First-principles data

orthorhombic Co₂TaSe₂ in Pnma, #62; r²SCAN+rVV10; energy of formation: -0.46 eV per atom
tetragonal YPt₂Si₂ in P4/nmm, #129; r²SCAN+rVV10; energy of formation: -1.17 eV per atom
cubic Ca₄MgAu in F4̄3m, #216; r²SCAN; energy of formation: -0.37 eV per atom
triclinic KAgBiCl₅ in P1̄, #2, spin polarisation off; HSEsol; energy of formation: -1.21 eV per atom
hexagonal ThRu₃Si₂ in P6/mmm, #191; r²SCAN+rVV10; energy of formation: -0.77 eV per atom
orthorhombic InGaS₃ in Cmc2₁, #36; rev-vdW-DF2; energy of formation: -0.66 eV per atom
monoclinic Ni₂Te₄Br in C2/m, #12; r²SCAN+rVV10; energy of formation: -0.23 eV per atom
rhombohedral Zn₃BeS₄ in R3m, #160; r²SCAN+rVV10; energy of formation: -1.01 eV per atom
Pb3Mg2O8 in P63mc; HSE06; energy of formation: -1.32 eV per atom
hexagonal LaRh₂Al₃ in P6/mmm, #191; r²SCAN; energy of formation: -0.86 eV per atom
tetragonal LaFeIrSi₂ in I4̄m2, #119; r²SCAN; energy of formation: -0.80 eV per atom
trigonal WMo₂O₈ in P3̄m1, #164; r²SCAN+rVV10; energy of formation: -2.07 eV per atom
wurtzite MgTe; HSE06; energy of formation: -1.04 eV per atom [measured: formation enthalpy = -208 kJ/mol (powder, tabulated experimental enthalpy)]
triclinic MnPd₇₂Si₂₃ in P1, #1; r²SCAN; energy of formation: -0.59 eV per atom
orthorhombic Er₃S₄ in Cmmm, #65; r²SCAN; energy of formation: -2.38 eV per atom
dolomite-type MgSn(BO₃)₂; r²SCAN; energy of formation: -2.52 eV per atom
monoclinic NaBi₃Se₅ in C2/m, #12; r²SCAN+rVV10; energy of formation: -0.61 eV per atom
orthorhombic CaAg₂Zn₃ in Cmmm, #65; r²SCAN; energy of formation: -0.23 eV per atom
tetragonal CaCu₉Ga₄ in I4/mcm, #140; r²SCAN; energy of formation: -0.20 eV per atom
tetragonal Hg₂CdZnS₄ in I4̄, #82; r²SCAN+rVV10; energy of formation: -0.53 eV per atom
Sr2GeSe4 in P21/m; r²SCAN+rVV10; energy of formation: -1.50 eV per atom
trigonal V₃W₂Mo in P3̄m1, #164; r²SCAN; energy of formation: -0.10 eV per atom
triclinic Mn₇Sb₁₀O₁₈Br₈ in P1̄, #2; r²SCAN+U+rVV10; energy of formation: -1.54 eV per atom
Fe3Al in Fm-3m; r²SCAN; energy of formation: -0.14 eV per atom [measured: formation enthalpy = -78 kJ/mol (assessed experimental data)]
trigonal Ti₁₀GeSb₆ in P3̄1m, #162; r²SCAN; energy of formation: -0.62 eV per atom
ZrTa3C4 in Cmmm; r²SCAN; energy of formation: -0.79 eV per atom
BaZn2(BO3)2 in P212121; HSE06; energy of formation: -2.34 eV per atom
tetragonal Sc₅Ir₄Ge₁₀ in P4/mbm, #127; r²SCAN; energy of formation: -0.72 eV per atom
rhombohedral YMgCu₁₀ in R3m, #160; r²SCAN; energy of formation: -0.08 eV per atom
monoclinic Ba₁₆Ti₇SnSe₃₂ in Cm, #8, spin polarisation off; HSEsol; energy of formation: -1.86 eV per atom
hexagonal Cu₅₄Au₁₁ in P6̄, #174; r²SCAN; energy of formation: 0.03 eV per atom
trigonal CaAg₂Te₂ in P3̄m1, #164; r²SCAN+rVV10; energy of formation: -0.80 eV per atom